Computed values

## CoMgO3 (space group R-3, #148)
DFT-PBEsol results
volume per atom: 9.3 Å3/atom

## Cs2RuF2I4 (space group I4/mmm)
DFT-PBEsol results
volume per atom: 37.9 Å3/atom

## SbSc5Te4 (space group I4/m, #87)
DFT (r2SCAN) results
volume per atom: 25.5 Å3/atom

## Li2BaP2 (space group Fmmm)
DFT (LDA) results
volume per atom: 18.7 Å3/atom

## C2InSnTi4 (space group P-6m2, #187)
PET-MAD-S 1.6 (machine-learned potential) results
volume per atom: 15.0 Å3/atom

## CoRhW2 (space group P1, #1)
DFT-PBEsol results
volume per atom: 13.6 Å3/atom

## NiPt3O8 (space group P-3m1)
vdW-DF-C09 results
volume per atom: 10.8 Å3/atom

## Mg3N8Si4Zn (space group C2, #5)
hybrid DFT (HSE06) results
volume per atom: 10.4 Å3/atom

## N8Si5Sn (space group F-43m, #216)
hybrid DFT (HSE06) results
volume per atom: 9.0 Å3/atom

## dimagnesium silicide (Mg2Si) (space group Fm-3m, #225)
DFT (LDA) results
volume per atom: 20.4 Å3/atom
experimental value: volume = 21.34 Å³/atom (diffraction)

## Ca6S2OCl6 (space group P-31m)
rVV10 results
volume per atom: 24.2 Å3/atom

## Ir3RhSr2 (space group R-3m, #166)
DFT-PBEsol results
volume per atom: 18.5 Å3/atom

## Al3AsInP3 (space group Cm, #8)
PET-MAD-S 1.6 (machine-learned potential) results
volume per atom: 22.3 Å3/atom

## Ba4InO (space group I41/a, #88)
DFT-PBEsol results
volume per atom: 42.0 Å3/atom

## AlAs3In5PSb2 (space group Pm, #6)
DFT-PBEsol results
volume per atom: 28.9 Å3/atom

## Bi6S2Se4Te3 (space group P-1, #2)
rev-vdW-DF2 results
volume per atom: 30.3 Å3/atom